First-principles data

copper, +1.6% biaxial strain parallel to (001), zero out-of-plane strain
functional: r2SCAN
DOS within ~0.2 eV of E$_F$: 0.290 states/eV per atom
average electron speed at the Fermi level: 11.33 10⁵ m/s
Drude plasma energy ħω_p averaged over directions: 9.155 eV
ab-plane unscreened plasma frequency: 9.163 eV
Drude ħω_p (c-axis component): 9.139 eV
ρ × λ (directional average): 6.710 10⁻¹⁶ Ω m²
expt.: unstrained Cu (Fm-3m): plasma energy 8.8 eV (Drude fit to optical data), plasma energy 9.3 eV (bulk), plasma energy 9.3 eV (optical constants)

Ti-Ag compound TiAg$_3$ [I4/mmm, no. 139]
functional: PBE
DOS within ~0.2 eV of E$_F$: 0.954 states/eV per atom
average electron speed at the Fermi level: 2.629 10⁵ m/s
largest on-site spin moment: 0.001 Bohr magnetons
DOS spin polarization near E$_F$: 14.03 %

TaVMoC2 [R3m]
functional: AM05
DOS within ~0.2 eV of E$_F$: 0.626 states/eV per atom

silicon carbide [P6$_3$/mmc, no. 194]
functional: r2SCAN
DOS within ~0.2 eV of E$_F$: 0.092 states/eV per atom

LaAuGe (lanthanum gold germanide) [P6$_3$mc, no. 186]
functional: vdW-DF-C09
remark: doubtful
DOS within ~0.2 eV of E$_F$: 0.124 states/eV per atom

Ta-Mo compound Ta$_2$Mo$_3$ [R$\bar{3}$m, no. 166]
functional: PBE+rVV10L
DOS within ~0.2 eV of E$_F$: 0.482 states/eV per atom

Rh-In compound RhIn$_3$ [Pm$\bar{3}$m, no. 221]
functional: r2SCAN
remark: doubtful
DOS within ~0.2 eV of E$_F$: 0.667 states/eV per atom

Y-Ga compound YGa$_2$ [P6/mmm, no. 191], lattice fixed to that of YSi$_2$
functional: LDA
DOS within ~0.2 eV of E$_F$: 0.412 states/eV per atom
average electron speed at the Fermi level: 6.210 10⁵ m/s

Ta-Ru-Al compound Ta$_3$Ru$_2$Al [P4/mmm, no. 123]
functional: PBE
DOS within ~0.2 eV of E$_F$: 0.690 states/eV per atom

Heusler ZrNi2In [Fm-3m]
functional: PBEsol
DOS within ~0.2 eV of E$_F$: 0.801 states/eV per atom
average electron speed at the Fermi level: 3.373 10⁵ m/s
arithmetic mean of the Voigt and Reuss shear moduli: 60.58 GPa
E$_{Hill}$: 161.0 GPa
stiffness matrix element C11: 212.7 GPa
stiffness matrix element C12: 129.2 GPa

delta-Ni$_2$Al$_3$ [P$\bar{3}$m1, no. 164]
functional: PBE
DOS within ~0.2 eV of E$_F$: 0.262 states/eV per atom

B2 TiRu
functional: LDA
DOS within ~0.2 eV of E$_F$: 0.275 states/eV per atom
average electron speed at the Fermi level: 6.838 10⁵ m/s